Computed values

At the PBE0 level, Sc5W2O12 (C2/m) shows an average volume per atom of 11 Å³ per atom.
According to r2SCAN+rVV10, Ag1 Cl2 Cu1 Pt2 Sb4 Sr5 (#160) has an average volume per atom of 27 Å³ per atom.
According to r²SCAN, SrNiCu4 intermetallic (#65) has an average volume per atom of 15 Å³ per atom.
According to r²SCAN, As1 Ga1 Si2 (#31) has an average volume per atom of 21 Å³ per atom.
According to r2SCAN+rVV10, Al6 Mg3 Mo4 S14 Se6 (#143) has an average volume per atom of 21 Å³ per atom.
At the r2SCAN+rVV10 level, bismuth technetium oxide (BiTcO5) (#2) shows an average volume per atom of 17 Å³ per atom.
At the vdW-DF3-opt2 level, 2H-WS2 (#194) shows an average volume per atom of 18 Å³ per atom. In the lab, it shows a volume of 17.68 Å³/atom (diffraction).
According to r2SCAN+rVV10, Ge1 Ta4 Te4 (#72) has an average volume per atom of 27 Å³ per atom.
At the r²SCAN level, Cu16 Ga1 Sc8 Te32 Y7 (#8) shows an average volume per atom of 27 Å³ per atom.
At the r²SCAN level, hafnium nitride (Hf2N) (#58) shows an average volume per atom of 15 Å³ per atom.
At the r²SCAN level, tantalum tungsten nitride (TaW3N6) (#31) shows an average volume per atom of 11 Å³ per atom.
At the r2SCAN+rVV10 level, HgMo3Te6 (R3m) shows an average volume per atom of 26 Å³ per atom.
According to r2SCAN+rVV10, GaAl5Se6 (C2/m) has an average volume per atom of 25 Å³ per atom.
At the PBEsol level, lithium titanium boride (LiTi2B6) (#12) shows an average volume per atom of 8 Å³ per atom.
At the r2SCAN+rVV10 level, Ge1 K1 S3 Y1 (#11) shows an average volume per atom of 25 Å³ per atom.
According to r2SCAN+U, sodium vanadium oxide (Na3VO4) (#121) has an average volume per atom of 15 Å³ per atom.